When ZrSi2O6 in #5 is calculated with GGA-PBE, the volume is 16 Å³ per atom.
We ran PBE+D3(BJ) on NbReS4 in #187 and found that its volume is 18 Å³ per atom.
When ordered Zr0.5Ti0.5N in #166 (+3% equibiaxial strain in (0001)) is calculated with PET-OMAD-S (machine-learned potential), the volume is 11 Å³ per atom.
We ran GGA-PBEsol on Cd2InGa3O8 in R-3m (+2.4% biaxial strain in the (0001) plane) and found that its volume is 12 Å³ per atom.
We ran MACE-MPA-0 (machine-learned potential) on ordered SrHf0.5Zr0.5O3 in #38 and found that its volume is 15 Å³ per atom.
When YCoGa5 in P4/mmm (+1.5% biaxial strain in the (001) plane) is calculated with GGA-PBE, the volume is 18 Å³ per atom.
We ran GGA-PBEsol on ordered Hf0.5Ti0.5CuGe in #107 and found that its volume is 15 Å³ per atom.
We ran PBE+U on Mn4V2O13 in #69 and found that its volume is 12 Å³ per atom.
When Li2AgF3 in #12 is calculated with BLYP (remark: doubtful: it relaxed to a cell whose proportions differ from the given one's by over 8%), the volume is 12 Å³ per atom.
We ran PET-OMAD-S (machine-learned potential) on Pb2CdCl6 in #139 and found that its volume is 26 Å³ per atom.
We ran PBE+D3(BJ) on SbNbH8 in #12 and found that its volume is 8 Å³ per atom.
When Sc2InN3 in P-3m1 is calculated with GGA-PBEsol, the volume is 12 Å³ per atom.
When Hf3Nb3C4 in P3m1 (at 4 GPa) is calculated with r²SCAN, the volume is 14 Å³ per atom.
When AlB3N2As2 in #25 is calculated with optB88-vdW, the volume is 14 Å³ per atom.
When Sr2ScTaO6 in #123 is calculated with SevenNet-l3i5+D3(BJ) (machine-learned potential), the volume is 13 Å³ per atom.
When SrMn3Pb6 in #63 is calculated with GGA-PBE, the volume is 27 Å³ per atom.
We ran RPBE on ordered ZnTe0.5Se0.5 in #115 (+0.5% equibiaxial strain in (100)) and found that its volume is 29 Å³ per atom.
We ran CHGNet 0.3.0 (machine-learned potential) on MgZn2O3 in #156 and found that its volume is 12 Å³ per atom.
When Ru2PtNi in #123 (under uniaxial strain of +1.2% in the [100] direction) is calculated with GGA-PBEsol, the volume is 13 Å³ per atom.
When HfO2 (hafnium dioxide) in #29 is calculated with PET-OMat-S (machine-learned potential), the volume is 11 Å³ per atom. In the lab, HfO2 (P21/c) shows a volume of 11.53 Å³/atom (diffraction).
When In2Ga3AlN6 in Cm (-3% biaxial strain in the (001) plane) is calculated with GGA-PBEsol, the volume is 12 Å³ per atom.
We ran SevenNet-0 (machine-learned potential) on CoCuGe2 in #31 (+1% equibiaxial strain in (100)) and found that its volume is 14 Å³ per atom.
When Pb3CdSn2S6 in #65 (-0.75% equibiaxial strain in (100)) is calculated with GGA-PBEsol, the volume is 24 Å³ per atom.
When ordered Mg0.375Zn0.625O in #8 (under uniaxial strain of -1% in the [100] direction) is calculated with PET-OMat-S+D3(BJ) (machine-learned potential), the volume is 12 Å³ per atom.